Calculations on hcp Y with revTPSS yield a magnetic moment of 0.00 μB per atom.
Calculations on monoclinic LaPO$_{4}$ with rev-vdW-DF2 yield a bulk modulus B of 113 GPa. Experimentally, it has a bulk modulus of 125 GPa (single crystal, high-pressure single-crystal X-ray diffraction).
Calculations on CsCdAuS$_{2}$ (Cmme) with HSEsol yield a lattice parameter a of 6.588 Å, a lattice constant b of 13.911 Å and a c-axis lattice parameter of 6.056 Å. In the lab, CsCdAuS2 (Cmme) shows a = 6.583, b = 14.055, c = 6.037 Å (diffraction, on the paper's own axes).
With r²SCAN0, we obtain for LiZnN (F$\bar{4}$3m) (geometry optimized with r2SCAN) a calculated band gap E$_{g}$ of 2.83 eV. Experiment gives it a band gap of 1.91 eV (at an unstated temperature).
With BLYP, we obtain for Ga$_{4}$SnS$_{7}$ (Pc) an atomic volume of 26.3 Å³/atom. As measured, Ga4SnS7 (Pc) has a volume of 22.91 Å³/atom (293 K, diffraction).
Calculations on K$_{2}$Sn$_{2}$S$_{5}$ (C2/c) with r²SCANh yield a heat of formation of -0.92 eV atom⁻¹.
Calculations on rocksalt NdN with PBEsol yield a lattice parameter a of 5.107 Å. In the lab, it shows a = 5.129 Å (diffraction).
Calculations on livingstonite HgSb$_{4}$S$_{8}$ with PBE yield a lattice parameter a of 22.539 Å, a c-axis lattice parameter of 30.761 Å and a lattice angle β of 104.01 deg.